Simulation summary

DFT-PBEsol predicts that the indium phosphide InP ((001)-plane biaxial strain: +0.75%) has an atomic volume of 25.6 A^3/atom. As measured, unstrained InP (F-43m) has a volume of 25.41 Å³/atom (diffraction).
DFT-r2SCAN gives B2 RuTi an atomic volume of 14.4 A^3/atom. In the lab, RuTi (Pm-3m) shows a volume of 14.42 Å³/atom (diffraction).
DFT-r2SCAN predicts that WTaAl2 in P4/mmm has an atomic volume of 15.9 A^3/atom.
DFT-r2SCAN predicts that trigonal SrAlSiH in No. 156 has an atomic volume of 19.1 A^3/atom.
DFT-PBE predicts that tetragonal ordered Sc0.5In0.5N in No. 123 has an atomic volume of 12.2 A^3/atom.
SCAN gives RuSe2 in Pa-3 an atomic volume of 17.6 A^3/atom. In experiments on it, the volume is 17.41 Å³/atom (diffraction).
DFT-r2SCAN gives γ-TiAl in No. 123 (uniaxial [110] strain of +2%) an atomic volume of 16.2 A^3/atom.
PET-OMAD-S (machine-learned potential) predicts that HfSiO4 in I41/amd (at 12 GPa) has an atomic volume of 10.2 A^3/atom. Experimentally, HfSiO4 (I41/amd) at ambient pressure has a volume of 10.73 Å³/atom (diffraction).
DFT-PBE predicts that cubic Li in No. 229 (pressure: 1 GPa) has an atomic volume of 19.0 A^3/atom. In experiments on Li (Im-3m) at ambient pressure, the volume is 21.61 Å³/atom (293 K, diffraction).
DFT-PBE predicts that wurtzite ZnS in P63mc has an atomic volume of 20.1 A^3/atom. As measured, ZnS (P63mc) has a volume of 19.81 Å³/atom (diffraction).
DFT-r2SCAN gives Hf2Li in I4/mmm an atomic volume of 20.9 A^3/atom.
DFT-r2SCAN predicts that Mo in Im-3m (+3% uniaxial strain along [111]) has an atomic volume of 15.8 A^3/atom. Experiment gives unstrained Mo (Im-3m) a volume of 15.58 Å³/atom (diffraction).
vdW-DF2 predicts that the zinc selenide ZnSe has an atomic volume of 25.9 A^3/atom. Experiment gives ZnSe (F-43m) a volume of 22.76 Å³/atom (diffraction).
DFT-PBE gives Cu in Fm-3m an atomic volume of 11.9 A^3/atom. In experiments on it, the volume is 11.81 Å³/atom (diffraction).
SCAN gives wurtzite BP in P63mc (+0.8% biaxial strain in the (11-20) plane) an atomic volume of 11.8 A^3/atom. Experiment gives unstrained BP (F-43m) a volume of 11.77 Å³/atom (diffraction).
DFT-PBEsol predicts that tetragonal ordered CdTe0.5S0.5 in No. 115 has an atomic volume of 29.2 A^3/atom.
DFT-r2SCAN gives cubic intermetallic LaZn in No. 221 (pressure: 4 GPa) an atomic volume of 24.6 A^3/atom. Measurements on LaZn (Pm-3m) at ambient pressure find a volume of 26.37 Å³/atom (diffraction).
LAK predicts that tetragonal ordered Ge0.25Si0.75 in No. 115 has an atomic volume of 21.2 A^3/atom.
RPBE predicts that hexagonal intermetallic IrAl3 in No. 194 has an atomic volume of 15.8 A^3/atom.
DFT-PBEsol predicts that TiNb2Ru3 in P4/mmm has an atomic volume of 15.0 A^3/atom.
DFT-PBEsol predicts that B2 MgAg has an atomic volume of 17.7 A^3/atom. Measurements on it find a volume of 17.64 Å³/atom (diffraction).
DFT (LDA) gives wurtzite ZnTe (pressure: 3 GPa) an atomic volume of 25.4 A^3/atom. In the lab, ZnTe (P63mc) at ambient pressure shows a volume of 27.59 Å³/atom (diffraction).
AM05 gives Ag an atomic volume of 16.6 A^3/atom. Experimentally, it has a volume of 16.87 Å³/atom (diffraction).
PET-OMAD-S (machine-learned potential) predicts that B2 IrGa has an atomic volume of 13.8 A^3/atom. When it is measured, the volume is 13.55 Å³/atom (diffraction).